DFT results

PtSnS₃Te (space group P3m1), P-on-S substitution (site 2 of 3), 1-in-12 replacement; r2SCAN+rVV10; substitution energy 0.7 eV
AlTi₈Sb₂ (space group C2/m), (100) surface plane, film 13.3 angstroms in thickness; HISS; calculated band gap 0.0 eV
InCuSe₂ (space group C2); optB88-vdW; volume 24 Å³/atom [lab value: InCuSe2 (I-42d): volume 24.24 Å³/atom (diffraction)]
GeSi₇ (space group Pmma), neutral Si antisite on the Ge site, 32-atom host supercell; HSEsol; calculated widest gap near the Fermi level 1.042 eV; calculated gap between filled and empty levels 1.042 eV
RhIrGe₄ (space group I4₁/amd), (110) surface plane, film 8.3 angstroms in thickness; HSE12+SOC (remark: doubtful: it includes the strain energy of another functional's geometry); surface energy 1.2 J/m2
Sn₂Ge₂STe₃ (space group R3m), In-on-Sn substitution (3-fold site), 1-in-8 replacement; r2SCAN; substitution energy -0.1 eV
rhombohedral NbLiO₃ (space group R3c), Te-on-Nb substitution, dopant: Te, 7.14%; r2SCAN; calculated widest gap near the Fermi level 2.399 eV; calculated gap between filled and empty levels 0.362 eV [lab value: undoped NbLiO3 (R3c): optical gap 3.85 eV (single crystal, congruent composition, absorption edge at 322 nm)]
EuOF (space group R-3m); PBEsol; magnetic moment 2.0 μB/atom
PdSc₂ (space group Fd-3m), Lu-on-Sc substitution (14-fold site), 1-in-16 replacement; HSE06; calculated gap between filled and empty levels 0.000 eV
B2 GaCo (space group Pm-3m), Be-on-Ga substitution, 1-in-16 replacement; MS-PBEl; density of states within about 0.4 eV of the Fermi level 0.504 states/eV per atom
BeZn3S2Se2 (space group R3m), (11-20) surface, 3.8 Å film; HSE06; calculated band gap 4.0 eV
KBO2 (space group R-3c), neutral O vacancy (4-fold site), 48-atom cell, from the pure elements; mBEEF (remark: doubtful: it includes the strain energy of another functional's geometry); formation energy 5.9 eV
GaAl2PAs2 (space group Immm); PBEsol; density of states within about 0.2 eV of the Fermi level 0.408 states/eV per atom; shear modulus (Hill average) 36.00 GPa; Young's modulus (Hill average) 95.54 GPa; Poisson's ratio (Hill average) 0.327; longitudinal speed of sound in a polycrystal 5.410 km/s; transverse speed of sound in a polycrystal 2.742 km/s
AgPd₂W (space group P4/mmm), (110) surface plane, film 3.9 angstroms in thickness; r2SCAN+D3(BJ)-ATM; density of states within about 0.2 eV of the Fermi level 0.686 states/eV per atom
Ga₃CuPd₄Y₂ (space group C222), Ni-on-Pd substitution (site 2 of 3), 1-in-12 replacement; r2SCAN; substitution energy 0.8 eV
ZnNiPt₂ (space group P4/mmm), Ag-on-Ni substitution, 1-in-8 replacement; PBEsol+DMFT; largest lasting moment of a d shell in the paramagnet 0.450 μB; largest instantaneous moment of a d shell 1.047 μB
MoTiZr₃C₅ (space group Cm), neutral Ti antisite on the Zr site (site 3 of 3), 30-atom simulation cell, with respect to the elemental phases; PBEsol; formation energy 0.2 eV
SnTi₂ZrSe₈ (space group C2/m), neutral vacant Se site (next to 1 Sn, 1 Ti and 1 Zr), 36-atom simulation cell, with respect to the elemental phases; r2SCAN+rVV10; formation energy 1.3 eV
PdCoTi₄ (space group P4/mmm), neutral vacant Ti site (13-fold site), 24-atom host supercell; PBEsol; density of states within about 0.4 eV of the Fermi level 1.083 states/eV per atom; spin polarisation near the Fermi level -4.28 %; net spin moment of the cell 3.407 μB; largest spin moment on one atom 0.447 μB
RhRuMgSi (space group F-43m); HSE06; calculated band gap 0.0 eV
Hg₃BeTe₂S₂ (space group Cmm2); SevenNet-0 (machine-learned potential) (remark: doubtful: the cell and its end members may not have kept one structure); energy of mixing from BeHg3Te4 and BeHg3S4 in the P-43m structure 16.22 meV/atom
In4Ga2N5As (space group P1), neutral Ga interstitial, 24-atom cell; HSE06 (remark: doubtful: a label or description may not fit the structure that was computed); density of states within about 0.4 eV of the Fermi level 0.119 states/eV per atom
Ba3Ga2 (space group P4/mbm), neutral Kr interstitial, 30-atom cell; HISS; density of states within about 0.4 eV of the Fermi level 0.819 states/eV per atom
HfCu₂S₃ (space group C2/m), (110) surface plane, film 7.2 angstroms in thickness; PBEsol; electron affinity 4.3 eV
AgVTiZr₃ (space group I4/mmm); LDA; density of states within about 0.4 eV of the Fermi level 1.356 states/eV per atom; largest spin moment on one atom 0.000 μB
AlGa₂BP₄ (space group P3m1), Se-on-P substitution (next to 1 Al and 3 Ga), 1-in-16 replacement; mBEEF (remark: doubtful: it includes the strain energy of another functional's geometry); substitution energy 1.0 eV
BiIn₄ (space group C2/m), (010) surface plane, film 7.0 angstroms in thickness; PBEsol; work function 4.0 eV
CrNa₂F₄ (space group P2₁/c), (010) surface plane, film 9.4 angstroms in thickness; MACE-MPA-0 (machine-learned potential); surface energy 0.4 J/m2
GaHf₂N (space group P6₃/mmc), (10-10) surface plane, film 5.5 angstroms in thickness; r2SCAN; mean distance to the nearest neighbour 2.325 Å; distance between the film's outermost nuclei 5.503 Å; shortest distance between two atoms 2.159 Å
SnPd₂ (space group P-62m); HSE06; elastic constant C33 158.1 GPa; elastic constant C44 57.90 GPa; Poisson's ratio (Hill average) 0.353
Hf2VC3 (space group P-3m1); LAK; density of states within about 0.4 eV of the Fermi level 0.306 states/eV per atom
SnGaAg₂Se₄ (space group I-4), neutral Ga antisite on the Sn site, 40-atom host supercell; r2SCAN+D3(BJ); density of states within about 0.4 eV of the Fermi level 0.252 states/eV per atom